DFT results

Au₂MnRhS₄ (P2/c) (2 + 2 superlattice) was studied in r2SCAN meta-GGA, where its net magnetic moment μ equals 0.49 μB/atom.
KRbBr₂F₂ (Cmme) (2 + 2 superlattice) was studied in r2SCAN meta-GGA (remark: doubtful), where its orientationally averaged effective hole mass (harmonic average) equals 2.022 mₑ.
Within HSE06 hybrid DFT, PbCu₂O₃ (Pmmn) (remark: doubtful: it relaxed to a cell whose proportions differ from the given one's by over 8%) is found to have a ΔEf of -0.56 eV atom⁻¹.
Within r2SCAN meta-GGA, Ca₂MgBeSb₂H₂ (P3m1) (2 + 2 superlattice) is found to have a ΔEf of -0.64 eV atom⁻¹.
Ti₂AgAu (P2/m) (2 + 2 superlattice) was studied in HSE06 hybrid DFT, where its theoretical bandgap equals 0.00 eV.
In experiments on MgY (Pm-3m), the volume is 27.20 Å³/atom (diffraction). Within HSE06 hybrid DFT, B2 MgY (Pm-3m) is found to have an average volume per atom of 27.8 Å³/atom.
Within MS-PBEl, MgCdSc4O2 (R-3m) (1 + 1 superlattice) (remark: doubtful: it includes the strain energy of another functional's geometry) is found to have a ΔEf of -1.49 eV atom⁻¹.
Within PBEsol+DMFT, RuSn₂ (I4/mcm) is found to have a maximum long-time d-shell magnetic moment in the paramagnetic phase of 0.119 Bohr magnetons, a largest unscreened (instantaneous) d-shell local moment of 1.455 Bohr magnetons and a quasi-particle mass in units of the bare band mass of 1.139.